[optB88-vdW] Ge6SSe2Te3 in C2, #5 (remark: doubtful: the gap is so narrow that the bands may be inverted): mean electron mass = 0.14 electron masses
[HSE06@PBE] Zn2TeSe in P-4m2, #115: computed smallest direct gap = 1.695 eV [observed: ZnSe0.5Te0.5 (alloy, F-43m): band gap = 2.3 eV]
[DFT-LDA] Ge7Sn in Pmn21: energy of formation = 0.05 eV per atom
[DFT-LDA] SnSi5 in P21/m, -1% biaxial strain in the (001) plane: volume = 21.6 Å³ per atom
[r²SCAN] hcp Y in P63/mmc: density of states within about 0.2 eV of the Fermi level = 1.873 states/eV per atom, mean Fermi velocity = 2.808 10⁵ m/s
[GGA-PBE] niobium molybdenum selenide (NbMoSe4), atomically thin sheet: density of states within about 0.2 eV of the Fermi level = 0.634 states/eV per atom
[HSE06@PBE] hexagonal GeSb4Te7 (remark: doubtful: the step to a band edge, which was taken from another method's bands, may not hold here): computed band gap = 0.27 eV [observed: GeSb4Te7 (amorphous): optical gap = 0.5 eV (film, optical transmission)]
[GGA-PBE] InAl3N4 in Pm: lattice constant a = 5.233 Å, lattice constant b = 3.221 Å, lattice constant c = 5.631 Å, density = 4.405 g/cm³, mean distance to the nearest neighbour = 1.926 Å, β of the conventional cell = 90.31 °
[GGA-PBE] BaH2 in Fm-3m: volume = 21.1 Å³ per atom [observed: BaH2 (Pnma): volume = 18.54 Å³/atom (diffraction)]
[MACE-MPA-0+D3(BJ) (machine-learned potential)] barium tin hafnium oxide (BaSnHf2O6) in Amm2, #38: lowest optical phonon at the zone centre (negative if imaginary) = -65.55 cm⁻¹
[revTPSS] Ga2NSb in P3m1, #156: energy of formation = -0.06 eV per atom
[rigid-ion Morse (force field)] tausonite (SrTiO3), +2.25% [111] uniaxial strain: energy relative to the unstrained cell = 5.613 meV/atom, uniaxial stress, positive in tension = 6.587 GPa
[revPBE+D3(BJ)] indium aluminum arsenide (In5AlAs6) in Cm, #8 (remark: doubtful: the gap is so narrow that the bands may be crossed or inverted): computed smallest direct gap = 0.120 eV
[SevenNet-l3i5 (machine-learned potential)] intermetallic Ru2IrAg in C2/m, #12: volume = 14.9 Å³ per atom
[PET-MAD-S 1.6 (machine-learned potential)] AlB3N4 in P3m1, #156, under biaxial strain of -1% in the (11-20) plane: energy relative to the unstrained cell = 3.560 meV/atom, mean in-plane stress, positive in tension = -8.311 GPa
[PBE+D3(BJ)] WMoS4 in R3m, +2.4% biaxial strain in the (0001) plane, other dimensions held: computed smallest direct gap = 1.296 eV [observed: unstrained WMoS4 (alloy, P63/mmc): smallest direct gap = 1.85 eV (photoluminescence)]